{"compound": "SrMg2AsP", "space_group": "P-3m1", "system": "2 + 2 superlattice", "method": "DFT (PBEsol)", "mean clamped-ion dielectric constant": 8.472, "isotropic average of the lattice thermal conductivity tensor at room temperature [W/m·K]": 5.758, "κ_lat ⊥ c at room temperature [W/m·K]": 6.268, "phonon thermal conductivity along the c-axis at room temperature [W/m·K]": 4.737, "mean κ_lat of the monoisotopic crystal at room temperature [W/m·K]": 5.819, "polarization-averaged long-wavelength refractive index": 2.911}
{"compound": "trigonal Tl2ZrF6", "space_group": "P-3m1", "system": "ε_biax = +3% in the (0001) plane", "method": "DFT (r2SCAN)", "mean clamped-ion dielectric constant": 2.848, "polarization-averaged long-wavelength refractive index": 1.688, "extraordinary minus ordinary refractive index": -0.039}
{"compound": "triclinic SiGeN2O", "space_group": "P1", "method": "r2SCAN+D3(BJ)-ATM", "mean clamped-ion dielectric constant": 3.657, "polarization-averaged long-wavelength refractive index": 1.912}
{"compound": "orthorhombic NaAgTe", "space_group": "Cmme", "method": "DFT (PBEsol)", "mean clamped-ion dielectric constant": 6.419, "polarization-averaged long-wavelength refractive index": 2.534}
{"compound": "orthorhombic ordered Ba0.25Sr0.5Ca0.25O", "space_group": "Cmmm", "system": "ε_biax = -2.4% in the (001) plane", "method": "DFT (LDA)", "mean clamped-ion dielectric constant": 4.052, "polarization-averaged long-wavelength refractive index": 2.013}
{"compound": "monoclinic Ca2LaNbO6", "space_group": "C2/m", "method": "DFT (PBEsol)", "mean clamped-ion dielectric constant": 4.750, "polarization-averaged long-wavelength refractive index": 2.179}
{"compound": "tetragonal Ca2AgAlS4", "space_group": "I-42m", "method": "r2SCAN+D3(BJ)", "mean clamped-ion dielectric constant": 4.282, "polarization-averaged long-wavelength refractive index": 2.069, "extraordinary minus ordinary refractive index": -0.074}
{"compound": "tetragonal ordered AuBr0.5I0.5", "space_group": "P-421m", "method": "DFT (LDA)", "mean clamped-ion dielectric constant": 6.973, "polarization-averaged long-wavelength refractive index": 2.641}
{"compound": "SrAlInSnO6", "space_group": "R3", "system": "+2% biaxial strain in the (11-20) plane, other dimensions held", "method": "r2SCAN+D3(BJ)", "mean clamped-ion dielectric constant": 3.198, "polarization-averaged long-wavelength refractive index": 1.788}
{"compound": "triclinic MgZnGeSe3S", "space_group": "P1", "method": "DFT (PBEsol)", "mean clamped-ion dielectric constant": 7.123, "polarization-averaged long-wavelength refractive index": 2.669}
{"compound": "MgCdPb4S2Se4", "space_group": "Cm", "method": "DFT (PBEsol)", "remark": "doubtful", "mean clamped-ion dielectric constant": 14.43, "polarization-averaged long-wavelength refractive index": 3.799}
{"compound": "monoclinic InHOSe", "space_group": "P21/m", "method": "r2SCAN+D3(BJ)", "mean clamped-ion dielectric constant": 5.022, "polarization-averaged long-wavelength refractive index": 2.241}
{"compound": "cubic AlP", "method": "DFT (LDA)", "mean clamped-ion dielectric constant": 8.327, "polarization-averaged long-wavelength refractive index": 2.886, "extraordinary minus ordinary refractive index": 0.000, "measured": "electronic permittivity 7.54, refractive index 3 (zincblende, 300 K)"}
{"compound": "monoclinic Sc2CuAgSe4", "space_group": "Cm", "system": "at 1.5 gigapascals", "method": "DFT (PBEsol)", "remark": "doubtful", "mean clamped-ion dielectric constant": 12.12, "polarization-averaged long-wavelength refractive index": 3.482}
{"compound": "monoclinic KGaBr3", "space_group": "C2/m", "system": "lattice fixed to that of RbGaBr3", "method": "DFT (PBEsol)", "mean clamped-ion dielectric constant": 3.041, "polarization-averaged long-wavelength refractive index": 1.744}
{"compound": "cubic NaRa2O6Cl", "space_group": "Fm-3m", "method": "DFT (PBEsol)", "remark": "doubtful", "mean clamped-ion dielectric constant": 4.064, "polarization-averaged long-wavelength refractive index": 2.016}